gallium antimonide / DFT (PBEsol) / average volume per atom 28.5 Å³/atom
ordered ZnS0.5Se0.5 (Pmn21, orthorhombic), (010) in-plane biaxial strain of +1.6% / PET-OMAD-S (machine-learned potential) / average volume per atom 21.1 Å³/atom
Ca3PbF8 (Cmmm) / DFT (PBEsol) / average volume per atom 14.3 Å³/atom
cadmium scandium lead oxide CdSc2PbO6 (P-6m2, hexagonal) / MACE-MPA-0 (machine-learned potential) / average volume per atom 14.1 Å³/atom
magnesium lead oxide MgPbO2 (P4mm, tetragonal) / PBE+D3(BJ) / average volume per atom 16.8 Å³/atom
1T-NiTe2 (P-3m1) / rev-vdW-DF2 / average volume per atom 22.6 Å³/atom [experiment: volume = 22.94 Å³/atom (diffraction)]
ordered Sc0.5In0.5N (P3m1, trigonal) / RPBE / average volume per atom 15.6 Å³/atom
HfTiSi2O8 (I-4m2), +2.4% biaxial strain in the (001) plane / PET-OMat-S (machine-learned potential) / average volume per atom 10.9 Å³/atom
aluminum selenide Al6Se7 (P21/m, monoclinic) / PET-OMAD-S (machine-learned potential) / average volume per atom 20.5 Å³/atom
ordered W0.5Mo0.5SSe (Cm, monoclinic) / DFT-LDA / average volume per atom 18.5 Å³/atom
sodium chromium cobalt oxide Na3Cr2Co2O8 (Pmmn, orthorhombic) / PBE+U / average volume per atom 10.9 Å³/atom
WMo3S8 (Imm2), -0.5% biaxial strain in the (010) plane / PBE+D3(BJ) / average volume per atom 17.2 Å³/atom
wurtzite InAs (P63mc), -0.5% biaxial strain in the (11-20) plane / PET-OMat-S (machine-learned potential) / average volume per atom 29.5 Å³/atom [experiment: unstrained InAs (F-43m): volume = 27.79 Å³/atom (diffraction)]
ordered WS1.25Se0.75 (P3m1, trigonal), (0001) in-plane biaxial strain of -1% / GFN1-xTB (tight binding) / average volume per atom 17.3 Å³/atom
beta-tungsten diphosphide / DFT (PBE) / average volume per atom 14.9 Å³/atom [experiment: volume = 14.64 Å³/atom (diffraction)]
Co4N (P-43m) / MACE-MPA-0 (machine-learned potential) / average volume per atom 10.6 Å³/atom
ordered Zr0.375Ti0.625Si (Pmm2, orthorhombic), at 6 gigapascals / DFT (PBE) / average volume per atom 15.4 Å³/atom
cobalt nickel silicide Co2NiSi6 (I4/mmm, tetragonal), under uniaxial strain of +1% in the [110] direction / GFN1-xTB (tight binding) / average volume per atom 14.0 Å³/atom
MoW2S3Se3 (Cm, monoclinic), (001) in-plane biaxial strain of +0.75% / optB88-vdW / average volume per atom 20.2 Å³/atom
Hf2MnNi (P4/mmm) / MACE-MPA-0 (machine-learned potential) / average volume per atom 15.9 Å³/atom
ordered PbZr0.5Ti0.5O3 (Fm-3m, cubic), at 7.5 gigapascals / MACE-MPA-0 (machine-learned potential) / average volume per atom 13.1 Å³/atom
cubic lead hafnate (Pm-3m, cubic) / DFT (PBE) / average volume per atom 14.4 Å³/atom [experiment: PbHfO3 (Pbam): volume = 14.10 Å³/atom (100 K, diffraction)]
calcite-type iron borate / DFT (PBE) (remark: not the ground state) / average volume per atom 9.3 Å³/atom [experiment: volume = 8.95 Å³/atom (diffraction)]
silver bromide (Cmcm, orthorhombic) / r2SCAN meta-GGA / average volume per atom 23.2 Å³/atom [experiment: AgBr (Fm-3m): volume = 24.04 Å³/atom (diffraction)]
ordered Ge0.875Sn0.125 (P3m1, trigonal) / DFT (PBEsol) / average volume per atom 24.2 Å³/atom
niobium tungsten titanium oxide NbWTi2O8 (Imm2, orthorhombic) / DFT (PBE) / average volume per atom 11.3 Å³/atom
Li3N (P6/mmm) / DFT (PBEsol) / average volume per atom 10.9 Å³/atom [experiment: volume = 11.36 Å³/atom (diffraction)]
ordered In0.5Ga0.25Al0.25P0.5As0.5 (Pm, monoclinic), Pm-type order, 62% pairs of dissimilar atoms / PET-OMat-S (machine-learned potential) / average volume per atom 24.9 Å³/atom
cobalt hydride CoH3 (R-3c, rhombohedral) / SevenNet-l3i5 (machine-learned potential) / average volume per atom 5.3 Å³/atom
niobium tin sulfide NbSn2S6 (P-3m1, trigonal), at 4 gigapascals / rVV10 / average volume per atom 20.6 Å³/atom
h-BN (P63/mmc) / DFT-LDA / average volume per atom 8.8 Å³/atom [experiment: volume = 9.04 Å³/atom (diffraction)]
Ni2PAs (C2/m), +0.8% biaxial strain in the (100) plane / DFT (PBEsol) / average volume per atom 13.1 Å³/atom